First-principles data

According to PBEsol, orthorhombic Nb₅Ge (Cmmm) has a volume of 17.0 Å³/atom.

According to PBEsol, monoclinic SrZnInGa₂ (C2) has a volume of 21.6 Å³/atom.

At the r2SCAN level, antifluorite lithium sulfide (Fm-3m) shows a volume of 15.3 Å³/atom. As measured, it has a volume of 15.62 Å³/atom (diffraction).

According to PET-MAD-S 1.6 (machine-learned potential), monoclinic Hf₆Ta₂Si₂GeC (C2) has a volume of 17.0 Å³/atom.

According to PBEsol, rhombohedral BaMgSeSO₈ (R3) has a volume of 13.1 Å³/atom.

At the PET-OMat-S (machine-learned potential) level, monoclinic BaGe₃Se₄ (Pm) shows a volume of 27.7 Å³/atom.

According to PBEsol, Mg2Rh3In (P4/mmm) has a volume of 15.2 Å³/atom.

According to PBEsol, tetragonal W₄Rh₅Zn (P4/mmm) has a volume of 14.2 Å³/atom.

At the r2SCAN level, La2Rh2Au (Cmmm) shows a volume of 23.2 Å³/atom.

At the r2SCAN level, orthorhombic sodium iron trifluoride (Pnma) shows a volume of 12.0 Å³/atom. In experiments on NaFeF3 (Cmcm), the volume is 11.95 Å³/atom (300 K, diffraction).

According to MACE-MPA-0 (machine-learned potential), Cu4PtAg4 (I4/mmm) has a volume of 15.2 Å³/atom.

At the r2SCAN level, Ti3CN2 (P4/nmm) shows a volume of 9.7 Å³/atom.

According to PET-MAD-S 1.6 (machine-learned potential), orthorhombic ScIn₂N₃ (Immm) has a volume of 12.1 Å³/atom.

According to PBEsol, Zn7S3TeSe3 (Cm) has a volume of 21.7 Å³/atom.

According to r2SCAN, tetragonal Zr₄Pd₄In₂BiSb (I-4) has a volume of 21.8 Å³/atom.

At the r2SCANh level, LiAgAl2Se4 (I-4) shows a volume of 23.7 Å³/atom.